{"compound": "Ba2PdZn3Sn4", "space_group": "P-4m2", "method": "r2SCAN meta-GGA", "volume [Å³/atom]": 25.3}
{"compound": "Ti4N3", "space_group": "R-3m", "method": "r2SCAN meta-GGA", "states at the Fermi level per eV per atom of its element (Ti 3d)": 0.74, "states at the Fermi level per eV per atom of its element (N 2p)": 0.098}
{"compound": "In4AuRhSr2", "space_group": "Amm2, orthorhombic", "method": "r2SCAN meta-GGA", "colour CIELAB (L*)": 76, "colour CIELAB (a*)": 2, "colour CIELAB (b*)": -3, "colour CIELAB (C*)": 4}
{"compound": "Pt2Sr2Ge", "space_group": "C2/c, monoclinic", "method": "r2SCAN meta-GGA", "formation energy [eV/atom]": -0.93}
{"compound": "Pd2NbTe3", "space_group": "P2_1/m, monoclinic", "method": "r²SCAN+rVV10", "permittivity at 633 nm (ε1)": 11, "permittivity at 633 nm (ε2)": 14}
{"compound": "Cs3HSe2O8", "space_group": "C2/m, monoclinic", "method": "r2SCAN meta-GGA", "nearest neighbours (H–O) [Å]": 1.22, "nearest neighbours (Se–O) [Å]": 1.63, "nearest neighbours (Cs–O) [Å]": 3.10}
{"compound": "MgCu3Ba2F14", "space_group": "P-1, triclinic", "method": "r2SCAN meta-GGA", "elastic constant (C45) [GPa]": -0.6, "elastic constant (C46) [GPa]": -1.3, "elastic constant (C56) [GPa]": -6.8}
{"compound": "ordered MgHf0.5Zr0.5N2", "space_group": "P2/m, monoclinic", "method": "r²SCAN shifted to the HSE06 gap", "refractive index at 589 nm (perpendicular to the bc plane)": 2.66, "refractive index at 589 nm (along b)": 2.91, "refractive index at 589 nm (along c)": 2.91}
{"compound": "gadolinium titanate pyrochlore", "method": "r2SCAN meta-GGA", "shear modulus [GPa]": 107, "Young's modulus [GPa]": 273, "Poisson ratio": 0.27, "density [g/cm³]": 6.58, "hydrostatic bulk modulus [GPa]": 202, "universal anisotropy index": 0.00, "observed": "density = 6660 kg/m³, bulk modulus = 176 GPa (high-pressure X-ray diffraction)"}
{"compound": "Rb4FrI5", "space_group": "R-3m, rhombohedral", "method": "r²SCAN shifted to the HSE06 gap + spin-orbit coupling", "refractive index at 589 nm (across c)": 1.74, "refractive index at 589 nm (along c)": 1.75}
{"compound": "C26H26Br2N4O2", "space_group": "P-1, triclinic", "method": "r²SCAN+rVV10", "mean electron effective mass [m_e]": 2.40}
{"compound": "USr2Na2Se6", "space_group": "C2/m, monoclinic", "method": "r²SCAN+rVV10", "nearest neighbours (U–Se) [Å]": 2.69, "nearest neighbours (Na–Se) [Å]": 2.98, "nearest neighbours (Sr–Se) [Å]": 3.05}
{"compound": "KPbInF6", "space_group": "Imma", "method": "HSE06 hybrid DFT", "calculated least direct gap [eV]": 5.14, "calculated band gap with spin-orbit coupling [eV]": 4.88, "calculated least direct gap with spin-orbit coupling [eV]": 4.91}
{"compound": "Pt2Pd4Ni", "space_group": "Cmmm, orthorhombic", "method": "r2SCAN meta-GGA", "sizes of spin moments (with spin-orbit coupling, Ni) [μB]": 1.10, "sizes of spin moments (with spin-orbit coupling, Pt) [μB]": 0.09, "net spin moment (with spin-orbit coupling) [μB per formula unit]": 2.14}
{"compound": "PdK2CsF5", "space_group": "P4/mbm, tetragonal", "method": "r2SCAN meta-GGA", "volume [Å³/atom]": 18.5}
{"compound": "HgBiRbTe3", "space_group": "Cmcm, orthorhombic", "method": "r²SCAN+rVV10", "formation energy [eV/atom]": -0.55}